DFT results

monoclinic Nb₂VCrAs₄ (P2/m); DFT-r2SCAN (remark: the magnetic order is undecided); magnetic moment 0.13 μB/atom
orthorhombic Mn₃SiSe₅ (P222₁); r2SCAN+rVV10; magnetic moment 0.00 μB/atom
BaY3InSi2 (Pmc21); DFT-PBEsol; volume 27.0 Å³/atom
monoclinic SnTeS₄ (P2/m); r2SCAN+rVV10; formation energy -0.20 eV/atom
Co5Al2Te3 (P63/mmc); r2SCAN+rVV10; density 7.75 g/cm³; energy above competing phases 177 meV/atom; cohesive energy 4.12 eV/atom; states at Fermi level 0.49 per eV per atom
trigonal BaMo₂TcO₉ (P3̄m1); r2SCAN+U; largest atomic moment 0.93 μB; magnetisation 0.00 T; size of the spin polarisation at Fermi level 0.00 %; lead of parallel spins over the best other order -101 meV per magnetic atom
orthorhombic CuP (Cmcm), no spin; r2SCAN+rVV10; density 5.40 g/cm³; cohesive energy 3.87 eV/atom; states at Fermi level 0.288 per eV per atom
orthorhombic SiB₂O₅ (Pbam); DFT-r2SCAN; computed band gap 7.30 eV
orthorhombic ZnAl₂Se₄ (Imma); DFT-HSE06; computed band gap 1.50 eV [measured: ZnAl2Se4 (I-4): band gap 3.52 eV (13 K, optical energy gap)]
tetragonal CrRu₄Ga₃ (I4/mmm), (100) surface plane; DFT-PBEsol; surface energy 2.15 J/m2
Pt3CTe (Pc); r2SCAN+rVV10; volume 17.5 Å³/atom
rhombohedral AlHf₃N₅ (R3̄m); DFT-r2SCAN; volume 12.1 Å³/atom
hexagonal Hf₆FeTe₂ (P6̄2m); DFT-r2SCAN; density 12.51 g/cm³; energy above competing phases 28 meV/atom; cohesive energy 5.67 eV/atom; states at Fermi level 0.50 per eV per atom
monoclinic CaY₂Po₄ (P2/c); r2SCAN+rVV10; formation energy -1.43 eV/atom
monoclinic MoAgSi₂ (P2₁/m); DFT-r2SCAN; volume 14.9 Å³/atom
orthorhombic MnRhB (Pnma), (301) surface plane; DFT-r2SCAN; surface energy 2.06 J/m2
orthorhombic TiGe (Pnma), no spin; DFT-r2SCAN; density 6.28 g/cm³; cohesive energy 4.91 eV/atom; states at Fermi level 0.217 per eV per atom [measured: TiGe (orthorhombic, Pmm2): density 5.86 g/cm³]
Ta3Ni9Al4 (Pm-3m); DFT-r2SCAN; magnetic moment 0.00 μB/atom
Tl2Sb2Te (R-3m); r2SCAN+rVV10; magnetic moment 0.00 μB/atom
MnInF3 (P213); r2SCANh; formation energy -2.48 eV/atom
TlSbS2 (R-3m), (10-14) surface; r2SCAN+rVV10; surface energy 0.28 J/m2
monoclinic Ti₂Zn₃Si (C2/m); DFT-r2SCAN (remark: the magnetic order is undecided); largest atomic moment 0.27 μB; magnetisation 0.00 T; size of the spin polarisation at Fermi level 0.00 %; lead of parallel spins over the best other order -2 meV per magnetic atom
tetragonal Cu₂Au₄O₃ (P4₂/nnm); DFT-r2SCAN; formation energy -0.14 eV/atom
orthorhombic TaFe₂B₄ (Immm); DFT-r2SCAN; density 9.23 g/cm³; cohesive energy 6.45 eV/atom; states at Fermi level 0.307 per eV per atom